When Nb2S5 in Pmma is calculated with r²SCAN, the volume is 22.6 Å³ per atom.
When InSb5Te9 in P3m1, #156 is calculated with HSE06+D3(BJ), the computed smallest direct gap is 0.497 eV.
We ran vdW-DF-cx on Ti5Al2C3 MAX phase (+1% strain applied along the [11-20] axis) and found that its density of states within about 0.2 eV of the Fermi level is 0.340 states/eV per atom.
When Hf3Co4Al in R-3m, #166 is calculated with HSE06, the net magnetic moment is 0.40 μB per atom.
When WN in P63/mmc, #194 (in the unit cell of NbN) is calculated with rSCAN, the computed band gap is 0.00 eV.
When Pd5P in Cmme, #67 is calculated with MACE-MPA-0 (machine-learned potential), the lowest optical phonon at the zone centre (negative if imaginary) is -152.2 cm⁻¹.
We ran PET-MAD-S 1.6 (machine-learned potential) on Cu2ZnSnS4 in Ama2 and found that its formation energy is -0.51 eV per atom. Measurements on Cu2ZnSnS4 (I-4) find a formation enthalpy of -467.6 kJ/mol.
We ran PET-OMat-S (machine-learned potential) on Sc4NiPt2Cu in R-3m and found that its formation energy is -0.84 eV per atom.
We ran PBEsol+SOC on SrCu3Sn4O12 in Im-3 and found that its largest spin moment on one atom is 0.581 μB and its largest orbital moment on one atom, in size is 0.057 μB.
When C3H20Cl2N2O5Pt in P-1, #2 (at 2 GPa) is calculated with r2SCAN+rVV10, the volume is 8.0 Å³ per atom. In experiments on C3H20Cl2N2O5Pt (P-1) at ambient pressure, the volume is 9.32 Å³/atom (150 K, diffraction).
We ran HSE06+D3(BJ) on C14H8AuBi6O2 in P-1, #2 (at 3 GPa) and found that its computed band gap is 0.00 eV.
We ran r²SCAN on Lu3Pb7 in Cmmm, #65 and found that its bulk modulus is 56 GPa.
We ran r²SCAN on Mg2RuFeO6 in R3, #146 (R3-ordered, unlike-pair fraction 23%) (remark: doubtful) and found that its formation energy is -2.02 eV per atom.
We ran BLYP on Lu3IrO in R-3c, #167 (remark: doubtful: it includes the strain energy of another functional's geometry) and found that its formation energy is -1.67 eV per atom.
We ran r2SCAN+D3(BJ) on Pd3V2S8 in P-3m1, #164 and found that its mean electron effective mass is 0.88 electron masses.
We ran PBEsol on LaBi2 in Cmmm and found that its density is 9.977 g/cm³, its mean distance to the nearest neighbour is 3.328 Å, its lattice constant a is 4.703 Å, its lattice constant b is 16.85 Å, its lattice constant c is 4.678 Å and its shortest distance from Bi to another atom is 3.293 Å.